DFT results

- AsSe₂ (space group C2/m, #12), 2D sheet, number of layers: 3: HSE06+D3 conduction band minimum below the vacuum level 4.08 eV
- Sc2RuBi (space group P4/mmm), (110) surface, 9.2 Å film: DFT-r2SCAN (remark: doubtful) density of states within about 0.2 eV of the Fermi energy 0.745 states/eV per atom
- CsSrCl3 (space group P4/mbm), (100) surface, 15.5 Å film: DFT-PBEsol surface energy γ 0.24 J m⁻²
- Sn₃Pt₂ (space group R3̄c, #167), substitutional Bi impurity at the Sn site, site fraction 1/18: DFT-HSE06 ΔE_sub 0.39 eV
- ordered ReS₀.₅Se₁.₅ (space group P1̄, #2), substitutional Br impurity at the Se site (site 2 of 3), site fraction 1/18: rVV10 theoretical largest Eg near the Fermi energy 0.887 eV, theoretical ε(lowest unoccupied) − ε(highest occupied) 0.000 eV
- (100)-oriented Sc₂S₂Se surface (space group Immm, #71), film thickness 14.9 Å: DFT-r2SCAN surface energy γ 1.04 J m⁻²
- CuYSi (space group P6₃/mmc, #194), neutral Y vacancy, 24 atoms per supercell: DFT-r2SCAN average nearest-neighbor outward relaxation at the defect site -0.022 Å, maximum host-atom displacement 0.057 Å
- (110)-oriented GaCr₂V₂Se₈ surface (space group Imm2, #44), film thickness 10.1 Å: DFT-r2SCAN max. atomic spin moment ms 2.999 μB
- InSbTe2 (space group R3m): DFT-PBEsol E_form -0.12 eV atom⁻¹
- stibnite antimony sulfide (space group Pnma, #62): r2SCAN+D3(BJ) cell volume per atom 24.5 Å^3/atom [lab value: volume = 24.25 Å³/atom (diffraction)]
- Mn2FeGa (space group F-43m), (110) surface, 6.0 Å film: PBEsol+DMFT theoretical bandgap 0.00 eV
- Rh₇Sc₄Ge₆ (space group Im3̄m, #229), substitutional Ga impurity at the Ge site, site fraction 1/12: DFT-r2SCAN density of states within about 0.4 eV of the Fermi energy 0.424 states/eV per atom